Computed values

Q: What does r2SCAN give for orthorhombic LaCrO3?
A: The bulk modulus is 186 GPa.
In experiments on it, the bulk modulus is 188 GPa (high-pressure neutron powder diffraction at room temperature).

Q: What does r2SCAN+rVV10 give for Na2CuAs [Cmcm]?
A: The volume is 20 Å³/atom.

Q: What does r2SCAN give for MnIr [P-6m2]?
A: The magnetisation is 0.00 T, the size of the spin polarisation at Fermi level is 0.00 % and the lead of parallel spins over the best other order is -460 meV per magnetic atom.

Q: What does r2SCAN give for MgZrN2 [I41/amd]?
A: The density is 5.21 g/cm³, the energy above competing phases is -112 meV/atom and the cohesive energy is 5.85 eV/atom.

Q: What does r2SCAN give for ZnBeTe2 [P-4m2]?
A: The magnetic moment is 0.0 μB/atom.

Q: What does r2SCAN give for the (111) surface plane of Sc2OsAu [Fm-3m]?
A: The surface energy is 1.6 J/m2.

Q: What does r2SCAN give for antiperovskite Sr3SbN [Pm-3m]?
A: The volume is 28 Å³/atom.

Task: estimate the r2SCAN result for NaSm2Rh2 [Immm].
Answer: volume 22 Å³/atom

Task: estimate the HSE06 result for Ag2B2Te3S [C2].
Answer: calculated band gap 1.6 eV

Task: estimate the r2SCAN+DMFT at 600 K with a fixed double counting result for Fe6GeB2 [Immm].
Answer: magnetic ions' share of the states at the poorer edge of the gap by DMFT, taken as 0 if there is no gap or a wide band sets it 0.00 %

Task: estimate the r2SCAN result for chalcopyrite BeSiAs2 [I-42d].
Answer: formation energy -0.3 eV/atom

Q: What does r2SCAN+rVV10 give for K2Sn2Se5 [C2/c]?
A: The magnetic moment is 0.0 μB/atom.

Q: What does r2SCAN+U give for NiV11O18 [P1] (remark: the magnetic order is undecided)?
A: The largest atomic moment is 1.63 μB, the magnetisation is 0.73 T, the size of the spin polarisation at Fermi level is 100 % and the lead of parallel spins over the best other order is -9 meV per magnetic atom.

Task: estimate the r2SCAN result for HoMn2Al2C [P4/mmm].
Answer: density 6.65 g/cm³, energy above competing phases 111 meV/atom and states at Fermi level 0.32 per eV per atom

Task: estimate the r2SCAN+U result for Li4Mn3O8 [C2/m] (remark: the magnetic order is undecided).
Answer: largest atomic moment 2.62 μB, magnetisation 0.79 T and lead of parallel spins over the best other order 0.0 meV per magnetic atom

Task: estimate the r2SCAN+rVV10 result for Ba2S3 [C2/m].
Answer: density 4.16 g/cm³, energy above competing phases 119 meV/atom and cohesive energy 4.62 eV/atom
Measurements on Ba2S3 (I41md) find a density of 4.13 g/cm³ (single crystal, X-ray density, X-ray diffraction).